First-principles data

formula  symmetry  case  lab value  theory  remark  result
SrIr2SiGe  I4mm  -  -  MACE-MPA-0 (machine-learned potential)  -  frequency of the lowest Γ-point optical mode (negative values denote imaginary frequencies) 110.0 cm⁻¹
Se  Pm-3m  -  Se (P21/c): volume 30.13 Å³/atom (diffraction)  WC  -  mean atomic volume 22 Å³ per atom
triclinic Pb2BiSbTe5  P1  -  -  HSEsol  -  calculated direct band gap 0.995 eV
tetragonal Y3Rh2Pt  P4/mmm  -  -  r²SCAN+SOC  -  heat of formation -1.0 eV per atom
infinite-layer LaNiO2  -  -  -  r²SCAN+SOC  -  magnetic moment 0.2 μ_B/atom
Zr2FeIn3  P63/mmc  -  -  MACE-MPA-0 (machine-learned potential)  not the ground state  frequency of the lowest Γ-point optical mode (negative values denote imaginary frequencies) -46.47 cm⁻¹
hexagonal ordered Na0.5Rb0.5LaO2  P-6m2  -  -  MACE-MPA-0 (machine-learned potential)  doubtful: the cell is unstable against strain in DFT  bulk modulus B0 62 GPa
rhombohedral CaTiBr6  R-3  -  -  DFT (LDA)  -  mean atomic volume 27 Å³ per atom
tetragonal Pb3In2O6  I4/mmm  -  -  AM05  -  mh* (harmonic average over directions) 1.266 m₀
cubic Li2AuSb  F-43m  -  a = 6.442 Å (Li2EX series)  DFT (PBEsol)  -  lattice parameter a 6.508 angstrom; mass density 8.015 g/cc; mean distance to the closest neighbouring atom 2.818 angstrom; smallest first-neighbour distance of gold 2.818 angstrom; maximum first-shell Au–neighbour separation r_max 2.818 angstrom
monteponite (cadmium oxide)  -  -  highest zone-centre phonon 262 cm⁻¹ (rocksalt, infrared measurements)  DFT (r2SCAN)  without LO-TO splitting  ω_max(Γ) 270 cm⁻¹
tetragonal HgGaC4N4S4  I-4  -  -  MACE-MPA-0 (machine-learned potential)  doubtful: it relaxed to a cell whose proportions differ from the given one's by over 8%  mean atomic volume 24 Å³ per atom
orthorhombic ordered HgSe0.125Te0.875  Pmm2  -  -  DFT (r2SCAN)  -  mean atomic volume 35 Å³ per atom
rhombohedral Ag6SbPS6  R3  -  -  PET-OMAD-S (machine-learned potential)  -  heat of formation -0.1 eV per atom
monoclinic Na2LaYSe4  P2/m  -  -  PET-MAD-S 1.6 (machine-learned potential)  -  frequency of the lowest Γ-point optical mode (negative values denote imaginary frequencies) 62.63 cm⁻¹
orthorhombic TiSiGe  Amm2  +1.5% equibiaxial strain in (010)  -  HISS  -  DOS within ~0.2 eV of EF 0.155 states/eV per atom; E_strain 5.913 meV atom⁻¹; average in-plane stress (tensile positive) 4.180 GPa